Computed values

compound	space group	theory	remark	relative change in magnetic moment per unit volumetric strain, (dM/M)/(dV/V)	B [GPa]	measured
NiPtCuAl	F$\bar{4}$3m	DFT-r2SCAN	-	10.2	196	-
Y5Mg	Cm	DFT-r2SCAN	-	0.66	39.7	-
HoCo4B	P6/mmm	DFT-r2SCAN	4f moments left out	1.19	170	-
CoTa$_{3}$S$_{6}$	P6$_{3}$22	DFT-r2SCAN	-	0.52	86.6	-
Zr$_{4}$CoNiP$_{2}$	Pm	DFT-r2SCAN	-	5.60	154	-
Ti$_{2}$CoGa	P4/mmm	DFT-r2SCAN	-	0.45	143	-
Hf$_{2}$Fe$_{12}$P$_{7}$	P$\bar{6}$	DFT-r2SCAN	-	2.90	192	-
Y$_{4}$Fe$_{3}$Al$_{16}$	P4/mmm	DFT-r2SCAN	-	1.76	87.9	-
MgNi$_{4}$Ag	F$\bar{4}$3m	DFT-r2SCAN	-	1.83	150	-
FePd$_{3}$	I4/mmm	DFT-r2SCAN	-	0.14	184	FePd3 (atomically ordered cubic (Cu3Au type), Pm-3m): bulk modulus = 188 GPa (single crystal, high-pressure single-crystal neutron diffraction)
Ti$_{8}$MoBi$_{2}$	C2/m	DFT-r2SCAN	-	3.23	96.8	-
Y$_{2}$AgSi$_{2}$	C2/m	DFT-r2SCAN	-	0.37	92.9	-
CaNiRhGe$_{2}$	I$\bar{4}$m2	DFT-r2SCAN	-	6.68	103	-
Mn$_{5}$Pd$_{4}$Au	P4/mmm	DFT-r2SCAN	-	0.40	135	-
Sc$_{3}$Mn$_{2}$Ga$_{6}$	Pnma	DFT-r2SCAN	-	0.92	85.6	-
Cr$_{4}$TiTe$_{8}$	P$\bar{3}$m1	r2SCAN+rVV10	-	0.53	48.9	-
V$_{2}$FePd$_{6}$	Fmmm	DFT-r2SCAN	-	0.90	172	-
Cr$_{2}$FeC$_{2}$	Cmcm	DFT-r2SCAN	-	3.22	198	-
Ca$_{5}$Ge$_{3}$O	I4/mcm	DFT-r2SCAN	-	0.59	41.3	-
CeSb	P4/mmm	r2SCAN+rVV10	-	0.51	60.5	CeSb (Fm-3m): bulk modulus = 71.5 GPa (powder, high-pressure X-ray diffraction)
BaSr$_{2}$CaNi	P4/mmm	DFT-r2SCAN	-	0.85	18.8	-
ZrTi$_{2}$InC	P4/mmm	DFT-r2SCAN	-	1.97	146	-
Mn2SbAs	P-6m2	DFT-r2SCAN	-	0.78	53.0	-
CsCl-type LaCd	Pm-3m	DFT-r2SCAN	-	-0.15	46.3	-
La2Co2Ga	Immm	DFT-r2SCAN	-	3.19	55.3	-
Ca2CuAlO5	Ima2	DFT-r2SCAN	-	0.02	141	-
FePd$_{3}$Pt$_{2}$	Cmmm	DFT-r2SCAN	-	0.36	214	-
La$_{2}$YMg	I4/mmm	DFT-r2SCAN	-	1.51	30.8	-
Ba4SrCa3	Pmn21	DFT-r2SCAN	-	-0.14	11.1	-
Fe2CoNi3	Cmmm	DFT-r2SCAN	-	0.41	205	-
Ba$_{2}$ScAs$_{2}$	Ibam	r2SCAN+rVV10	-	3.09	41.9	-
Co$_{3}$Sn$_{2}$	R$\bar{3}$m	DFT-r2SCAN	-	0.72	109	-